{"compound": "epsilon1-tricopper germanide", "space_group": "Pmmn", "method": "DFT-r2SCAN", "ΔH_f [eV per atom]": 0.0}
{"compound": "Ga2ZrF8", "space_group": "C2/m", "method": "DFT-PBEsol", "ΔH_f [eV per atom]": -3.0}
{"compound": "BaCaSbBr", "space_group": "R-3m", "method": "DFT-PBEsol", "ΔH_f [eV per atom]": -1.6}
{"compound": "Ni5Au6", "space_group": "Immm", "method": "DFT-PBEsol", "remark": "doubtful: it relaxed to a cell whose proportions differ from the given one's by over 8%", "ΔH_f [eV per atom]": 0.1}
{"compound": "AlCu4Ir2", "space_group": "C2/m", "method": "DFT-r2SCAN", "remark": "doubtful: it includes the strain energy of another functional's geometry", "ΔH_f [eV per atom]": -0.2}
{"compound": "ZrCdSi2O7", "space_group": "C2", "method": "MACE-MPA-0 (machine-learned potential)", "ΔH_f [eV per atom]": -2.8}
{"compound": "NiMn3Si4", "space_group": "R3", "method": "SevenNet-0 (machine-learned potential)", "ΔH_f [eV per atom]": -0.5}
{"compound": "Y2O", "space_group": "I41/amd", "method": "DFT-r2SCAN", "ΔH_f [eV per atom]": -2.1}
{"compound": "BiPdHf", "space_group": "P-62m", "method": "DFT-HSE06", "remark": "doubtful: it includes the strain energy of another functional's geometry", "ΔH_f [eV per atom]": -0.4}
{"compound": "Nb4AlC3", "space_group": "P63/mmc", "method": "MACE-MPA-0 (machine-learned potential)", "ΔH_f [eV per atom]": -0.6}
{"compound": "MnNiCa3O6", "space_group": "R-3c", "method": "DFT-r2SCAN", "remark": "not the ground state", "ΔH_f [eV per atom]": -2.6}
{"compound": "Ti2Hg3Rb2S8", "space_group": "P-1", "method": "DFT-r2SCAN", "ΔH_f [eV per atom]": -1.0}
{"compound": "KSbSeTe", "space_group": "R3m", "method": "PET-OMAD-S (machine-learned potential)", "ΔH_f [eV per atom]": -0.6}
{"compound": "Au3Ag2MgCa", "space_group": "C2", "method": "DFT-HSE06", "ΔH_f [eV per atom]": -0.4}
{"compound": "La3CuSnSe7", "space_group": "P63", "method": "PET-OMat-S (machine-learned potential)", "ΔH_f [eV per atom]": -1.4}
{"compound": "SnCdCu2Te4", "space_group": "Pmm2", "method": "DFT-r2SCAN", "remark": "doubtful: it includes the strain energy of another functional's geometry", "ΔH_f [eV per atom]": -0.2}
{"compound": "MnPtCo2", "space_group": "Pmmm", "method": "PET-OMat-S (machine-learned potential)", "remark": "not the ground state", "ΔH_f [eV per atom]": 0.0}
{"compound": "Li5La", "space_group": "F-43m", "method": "BEEF-vdW", "ΔH_f [eV per atom]": 0.1}
{"compound": "Na5CuO2Te", "space_group": "P4/mmm", "method": "DFT-PBEsol", "ΔH_f [eV per atom]": -1.1}
{"compound": "Mo4Ru2NiAl9", "space_group": "P4mm", "method": "revTPSS", "remark": "doubtful: it includes the strain energy of another functional's geometry", "ΔH_f [eV per atom]": -0.2}
{"compound": "InAuPd4", "space_group": "C2/m", "method": "DFT-r2SCAN", "ΔH_f [eV per atom]": -0.4}
{"compound": "Al6In2As7P", "space_group": "P3m1", "method": "DFT (LDA)", "remark": "doubtful: it includes the strain energy of another functional's geometry", "ΔH_f [eV per atom]": -0.4}
{"compound": "Cd3Pb2SeTe4", "space_group": "I4mm", "method": "MACE-MPA-0 (machine-learned potential)", "ΔH_f [eV per atom]": -0.3}
{"compound": "In5Pt2Hf4", "space_group": "P2/m", "method": "DFT-r2SCAN", "ΔH_f [eV per atom]": -0.6}
{"compound": "Zr3TeS5", "space_group": "P31m", "method": "rev-vdW-DF2", "ΔH_f [eV per atom]": -1.6}
{"compound": "Ru4Ti3", "space_group": "I4/mmm", "method": "DFT-PBEsol", "ΔH_f [eV per atom]": -0.2}
{"compound": "Sn4PbS5", "space_group": "C2/m", "method": "DFT-PBEsol", "ΔH_f [eV per atom]": -0.5}
{"compound": "Ni2W3Ta", "space_group": "Cmmm", "method": "r²SCAN+rVV10", "ΔH_f [eV per atom]": 0.0}
{"compound": "NaCl-type strontium monoxide", "method": "RPA@r²SCAN", "ΔH_f [eV per atom]": -3.0, "measured": "formation enthalpy = -592 kJ/mol, or -3.068 eV/atom (298 K, Kubaschewski thermochemical tables)"}
{"compound": "Sb4SSe3Te2", "space_group": "R3m", "method": "rev-vdW-DF2", "ΔH_f [eV per atom]": -0.2}
{"compound": "FeTe (ferrous telluride)", "space_group": "P63/mmc", "method": "MS2", "remark": "doubtful: it includes the strain energy of another functional's geometry", "ΔH_f [eV per atom]": 0.0}
{"compound": "CaAu2Al", "space_group": "P63/mmc", "method": "SCAN", "remark": "doubtful: it includes the strain energy of another functional's geometry", "ΔH_f [eV per atom]": -0.9}